First-principles data

PET-OMATPES (a learned potential that was trained on r2SCAN), at its own relaxed structure and not DFT's predicts that Hf5Sn3 (P63/mcm) has an atomic volume of 21.8 A^3/atom. In the lab, it shows a volume of 21.79 Å³/atom (diffraction). r2SCANh gives LiBaB9O15 (R-3c) a calculated Eg^dir of 7.11 eV. SCAN predicts that zinc-blende ZnSe (F-43m) has an atomic volume of 22.5 A^3/atom. In the lab, ZnSe (F-43m) shows a volume of 22.55 Å³/atom (diffraction). BLYP gives orthorhombic YFeO3 (Pnma) a cell parameter a of 5.704 Å, a b of 7.741 Å and a c-axis lattice parameter of 5.344 Å. Measurements on it find a = 5.601, b = 7.613, c = 5.285 Å (295 K, powder XRD, on the paper's own axes). PET-MAD, Reuss's bound at 300 K, on a structure that the potential relaxed and DFT didn't predicts that CuSe3Br (Pmna) has a bulk modulus B0 of 15 GPa. r2SCAN predicts that B1 NbC has an atomic volume of 11.2 A^3/atom. In the lab, it shows a volume of 11.16 Å³/atom (diffraction). HSE06+D3 predicts that cubic Cs2AgBiCl6 has a bulk modulus B0 of 29 GPa. rVV10 gives spinel ZnGa2O4 (Fd-3m) a calculated Eg^dir of 2.25 eV. LAK predicts that orthorhombic LiGaS2 has an E_form of -1.25 eV atom⁻¹. vdW-DF-cx predicts that Co2SiO4 (Pnma) has an atomic volume of 10.1 A^3/atom. Experimentally, it has a volume of 10.57 Å³/atom (diffraction). r2SCAN+D4 predicts that Ruddlesden–Popper Sr3Ti2O7 (I4/mmm) has an atomic volume of 12.8 A^3/atom. In experiments on it, the volume is 12.92 Å³/atom (diffraction). rev-vdW-DF2 gives MnGa4 (Im-3m) an E_form of -0.18 eV atom⁻¹. RPA gives wurtzite CuH (on the r2SCAN structure) a bulk modulus B0 of 121 GPa. Experiment gives it a bulk modulus of 72.5 GPa (298 K, DAC XRD compression). revTPSS gives RbCuZrSe3 (Cmcm) an atomic volume of 25.3 A^3/atom. revTPSS predicts that Heusler Pd2HfAl has an atomic volume of 16.1 A^3/atom. CAM-B3LYP gives Ba3Bi2TeO9 (P-3c1) (on the r2SCAN structure) a calculated Eg^dir of 6.05 eV. OFR2 predicts that gamma-CuI has a transverse optical phonon frequency at the Γ point of 142 cm^-1. Experimentally, it has a zone-centre TO phonon of 16.5 meV. rev-vdW-DF2 gives cubic diamond (C) an atomic volume of 5.7 A^3/atom. Experimentally, it has a volume of 5.67 Å³/atom (323 K, diffraction). vdW-DF2 gives zircon-type NdVO4 an atomic volume of 15.4 A^3/atom. In the lab, it shows a volume of 14.39 Å³/atom (diffraction). MS2 predicts that B3 AlSb has a vL of 4.85 km s⁻¹, a S-wave velocity VS of 2.77 km s⁻¹ and a Debye temperature of 294 K. Experiment gives it a longitudinal speed of sound of 4.85 km/s (298 K), a transverse speed of sound of 2.84 km/s and a Debye temperature of 292 K (zincblende, 300 K). PBE gives K2AgIn3Se6 (C2/c) an E_form of -0.76 eV atom⁻¹. vdW-DF2 predicts that monoclinic MoO2 has an E_form of -2.25 eV atom⁻¹. Experimentally, MoO2 (P21/c) has a formation enthalpy of -588.7 kJ/mol (298 K). PBE0 gives CsSmGeSe4 (P212121) (remark: 4f levels left out) a calculated bandgap energy of 3.33 eV. When it is measured, the band gap is 2.2 eV. MS2 predicts that K3CdB5O10 (P21/c) has an E_form of -2.27 eV atom⁻¹. RPBE gives hcp Tb an atomic volume of 34.0 A^3/atom. Experimentally, it has a volume of 31.97 Å³/atom (diffraction). r2SCAN, corrected for spin-orbit coupling gives chalcopyrite ZnSnP2 (I-42d) a calculated Eg^dir of 1.23 eV. When ZnSnP2 (I-42d) is measured, the band gap is 1.66 eV (chalcopyrite, at Γ). PBE0 gives zinc-blende CuCl (F-43m) an elastic modulus C33 of 54.9 GPa, an elastic modulus C44 of 16.8 GPa and an elastic modulus C66 of 16.8 GPa. Measurements on it find a C44 of 15.35 GPa (sphalerite). PBE0 gives Th2Se5 (Pbcn) a calculated bandgap energy of 2.09 eV. LAK predicts that α-Mn2SiO4 has a Mn spin moment of 4.25 μ_B. When it is measured, the ordered moment is 2.56 μB (tephroite, single crystal, for Mn, 20 K, M1 site, antiferromagnetic component, in applied magnetic field, polarized neutron diffraction). B3LYP predicts that modified-fluorite RuO2 has a cell parameter a of 4.902 Å. When it is measured, a = 4.859 Å (time-of-flight neutron powder diffraction). r2SCAN predicts that Cu2MnAl Heusler alloy (Fm-3m) has an E_form of -0.23 eV atom⁻¹. r2SCANh gives srebrodolskite (Ca2Fe2O5) a cell parameter a of 5.419 Å, a b of 14.660 Å and a c-axis lattice parameter of 5.574 Å. As measured, it has a = 5.425, b = 14.784, c = 5.593 Å (300 K, diffraction, on the paper's own axes).